| Crystal | Symmetry | Case | Method | Calculated widest DOS gap near the Fermi level E_F [eV] | Calculated energy gap between occupied and unoccupied states [eV] | expt. |
|---|---|---|---|---|---|---|
| 3R-MoSe₂ | - | substitutional Cl impurity at the Se site (site 1 of 2), doped with 4.17% chlorine and biaxially strained by -0.75% in the (0001) plane | PBE+D3(BJ) | 0.739 | 0.000 | MoSe2 (3-layer polytype, R3m): optical gap 1.51 eV (nanostructure, 2 layers, photoluminescence) |
| Ge₅Si₉ | C2, #5 | - | TPSS | 0.627 | 0.627 | - |